Calculations on orthorhombic MgV<sub>2</sub>O<sub>5</sub> in Cmcm, #63 with HSE06 yield a formation energy of -2.71 eV per atom.
Calculations on rhombohedral La<sub>2</sub>ScAl<sub>3</sub> in R-3m, #166 with r2SCAN yield a volume of 24.4 Å³ per atom.
With r2SCAN+rVV10, we obtain for hexagonal Dy<sub>3</sub>CuSiS<sub>7</sub> in P6<sub>3</sub>, #173 (remark: 4f levels left out) a theoretical band gap of 2.04 eV.
Calculations on monoclinic PrTa<sub>3</sub>O<sub>9</sub> in P2<sub>1</sub>/m, #11 with r2SCAN yield a formation energy of -3.29 eV per atom.
With r2SCAN, we obtain for γ''-NbNi3 in I4/mmm a formation energy of -0.27 eV per atom. Experiment gives NbNi3 (δ) a formation enthalpy of -130 kJ/mol.
Calculations on chalcopyrite BeSiSb<sub>2</sub> with HSEsol yield a volume of 23.8 Å³ per atom.
Calculations on monoclinic Ni<sub>2</sub>(TeO<sub>3</sub>)Cl<sub>2</sub> in P2<sub>1</sub>/m, #11 with r2SCAN+U+rVV10 yield a largest atomic moment of 1.67 μB, a magnetisation of 0.00 T and a lead of parallel spins over the best other order of -15 meV per magnetic atom.
Calculations on kesterite Ag2ZnGeS4 in I-4 with HSE06 yield a theoretical least direct gap of 2.16 eV and a theoretical band gap with spin-orbit coupling of 2.15 eV. When Ag2ZnGeS4 (tetragonal, I-42m) is measured, the band gap is 2.5 eV.
Calculations on the (11-22) surface plane of hexagonal AuPb in P6<sub>3</sub>/mmc, #194 with r2SCAN yield a work function of 3.92 eV.
Calculations on CsGaS<sub>2</sub>-mC16 with Boltzmann equation in r2SCAN yield a share of the lattice thermal conductivity that is tunnelling between modes at 300 K by the Boltzmann equation in r2SCAN of 6.00 %, a ratio of the best direction's lattice thermal conductivity to the worst's at 300 K by the Boltzmann equation in r2SCAN of 7.76, a lattice thermal conductivity in its worst direction at 300 K by the Boltzmann equation in r2SCAN of 0.46 W/(m K), a mean width of the phonons, as a share of their frequency, at 300 K by the Boltzmann equation in r2SCAN of 4.80 % and a mean lattice thermal conductivity at 300 K by the Boltzmann equation in r2SCAN of 1.50 W/(m K).
Calculations on the (212) surface plane of tetragonal Ni<sub>2</sub>PtGa in P4/mmm, #123 with r2SCAN yield a work function of 4.66 eV.
Calculations on monoclinic LuMoO<sub>4</sub> in C2/c, #15 with r2SCAN yield a volume of 11.7 Å³ per atom.
Calculations on the (101) surface of Ba2AgTeO6 in I4/m with r2SCAN yield a surface energy of 0.86 J/m².
With r2SCAN, we obtain for the (013) surface plane of orthorhombic Tb<sub>2</sub>Ni<sub>2</sub>Zn in Immm, #71 (no spin) a surface energy of 1.34 J/m².
Calculations on cubic Ba<sub>2</sub>MnReO<sub>6</sub> in Fm-3m, #225 with Meep, on r2SCAN yield a wire-grid extinction ratio at 193 nm of 14.0 dB and a wire-grid transmittance at 193 nm of 46 %.
With G0W0 from r2SCAN, we obtain for orthorhombic InVO<sub>4</sub> in Cmcm, #63 (start: r²SCAN) a least direct gap by G0W0 from r2SCAN of 5.37 eV and an excess of the least direct gap over the band gap by G0W0 from r2SCAN of 0.00 eV.
Calculations on low-temperature Mn<sub>4</sub>Al<sub>11</sub> with r2SCAN, with independent particles yield a film's extinction coefficient k at 365 nm of 3.12 and a film's refractive index n at 365 nm of 3.52.
With r2SCAN, we obtain for triclinic NaPTeO<sub>5</sub> in P-1, #2 a density of 4.09 g/cm³, an energy above competing phases of -36 meV/atom and a cohesive energy of 4.55 eV/atom.
With r2SCAN, we obtain for tetragonal SrCuGe<sub>3</sub> in I4mm, #107 a bulk modulus of 72 GPa.
Calculations on cubic Cd<sub>8</sub>TeS<sub>7</sub> in F-43m, #216 with HSE06 yield a net magnetic moment of 0.00 μB per atom.
With r2SCAN, we obtain for cubic DySb in Fm-3m, #225 (remark: 4f moments left out) a net magnetic moment of 0.00 μB per atom. Experimentally, DySb (Fm-3m) has a saturation moment per atom of 5 μB (tetragonally distorted rocksalt, field-induced ferromagnetic, single crystal, 1.8 K, magnetisation).
With r2SCAN+rVV10, we obtain for the (110) surface plane of cubic In<sub>7</sub>Te in Fm-3m, #225 a surface energy of 0.32 J/m².
With r2SCAN, we obtain for rhombohedral Th<sub>2</sub>CN in R-3m, #166 a theoretical band gap of 0.00 eV.
Calculations on orthorhombic Sc<sub>4</sub>Sb<sub>3</sub>Te in Cmmm, #65 with r2SCAN+rVV10 yield a density of 5.56 g/cm³, an energy above competing phases of 8 meV/atom, a cohesive energy of 4.68 eV/atom and a states at Fermi level of 0.29 per eV per atom.